Calculated properties

rock-salt KCl (Fm-3m) / r²SCAN+rVV10 / volume 30.3 Å³ per atom; vs lab value: volume = 31.08 Å³/atom (298 K, diffraction)
hexagonal close-packed Y / DFT (PBE) / volume 33.0 Å³ per atom; vs lab value: volume = 33.18 Å³/atom (diffraction)
KLiS (#129) / DFT (PBEsol) / volume 21.0 Å³ per atom
zinc-blende BP (F-43m), +0.8% uniaxial strain along [001] / PBE+D3(BJ) / volume 11.4 Å³ per atom; vs lab value: unstrained BP (F-43m): volume = 11.77 Å³/atom (diffraction)